With r²SCAN, we obtain for hexagonal NaAgLiSb (space group P63mc, #186) a lowest optical phonon at the zone centre (negative if imaginary) of 34.92 cm⁻¹.

With HSE06, we obtain for cubic ZrCoNiZn (space group F-43m, #216) (+1% uniaxial deformation along [111]) a lowest optical phonon at the zone centre (negative if imaginary) of 158.7 cm⁻¹.

With r²SCAN, we obtain for Mg2PdPtH8 (space group C2/m) a density of 5.330 g/cm³, a mean distance to the nearest neighbour of 1.692 Å, a lattice constant a of 8.761 Å, a lattice constant b of 4.555 Å, a lattice constant c of 5.975 Å and a β of the conventional cell of 110.6 °.

With GW (G₀W₀@PBEsol), we obtain for monoclinic SnGe3Se4 (space group Pm, #6) a theoretical smallest direct gap of 1.284 eV.

Calculations on FeGe2 (space group I4/mcm) with HSE06 yield a theoretical band gap of 0.00 eV. As measured, FeGe2 (I4/mcm) has a band gap of 0 eV (metallic, no gap).

Calculations on MoGeSi (space group Fdd2) with GAM yield an energy of formation of -0.66 eV per atom.

With PET-OMat-S (machine-learned potential), we obtain for BaSiO3 (space group R-3m) (+2.4% biaxial strain in the (11-20) plane) a volume of 12.7 Å³ per atom.

Calculations on In4AlN5 (space group I-4m2) with TASK yield a hole mass (harmonic mean over directions) of 0.271 m_e.

With HISS, we obtain for γ′-Ni3Al (space group Pm-3m) (+2.4% biaxial strain in the (110) plane) a net moment of 0.31 μB per atom. In experiments on unstrained Ni3Al (L12, Pm-3m), the saturation moment per atom is 0.0575 μB.

With PET-OMat-S+D3(BJ) (machine-learned potential), we obtain for monoclinic In2Te2BrI (space group Cm, #8) a volume of 36.6 Å³ per atom.

With r²SCAN, we obtain for Y2RuSi (space group P4/mmm) a density of 6.153 g/cm³, a mean distance to the nearest neighbour of 2.981 Å, a lattice constant a of 3.515 Å, a lattice constant c of 6.707 Å and a mean distance from the Si site to its 14 nearest neighbours of 3.216 Å.

Calculations on BaGeAs2O8 (space group C2/m) (-3% biaxial strain in the (001) plane) with r2SCAN+D3(BJ)-ATM yield a theoretical smallest direct gap of 4.017 eV.

Calculations on CaAg4P2 (space group R-3m) with rMS-RPBEl (remark: doubtful: it includes the strain energy of another functional's geometry) yield an energy of formation of -0.24 eV per atom.

Calculations on rhombohedral Rb2Au6SiGe (space group R3m, #160) with PBE0 yield a volume of 24.3 Å³ per atom.

Calculations on Mg4TeO3 (space group P63mc) with PBEsol yield a mean electronic relative permittivity of 4.247, a long-wavelength refractive index (mean over directions) of 2.061 and a birefringence (extraordinary less ordinary index) of 0.043.

With r²SCAN, we obtain for trigonal RbGaGeBr6 (space group P312, #149) (with the lattice vectors of RbScGeBr6) (remark: without LO-TO splitting) a top optical phonon of 201 cm⁻¹.